beta-quartz SiO2, uniaxial strain ε = -1.2% along [0001] by PBEsol → average volume per atom 13.8 Å³ per atom; vs experiment: unstrained SiO2 (P6222): volume = 13.23 Å³/atom (diffraction)
SrCoCuZn (R3m, #160), fixed SrPdCuZn cell by PBEsol → longitudinal sound velocity vl (polycrystalline) 3.696 km s⁻¹, polycrystalline transverse sound velocity 2.108 km s⁻¹, ΘD (elastic) 253.4 K
InAu2Sb (P4/mmm, #123), uniaxial strain ε = +1% along [100] by PBEsol → average volume per atom 22.4 Å³ per atom
KNa2VSe4 (I-42m, #121) by LDA → CBM effective mass 0.86 m0